Calculated properties

DFT-r2SCAN gives ThNi2Si2 in P4/nmm a volume of 16 Å³ per atom. As measured, ThNi2Si2 (I4/mmm) has a volume of 15.87 Å³/atom (diffraction).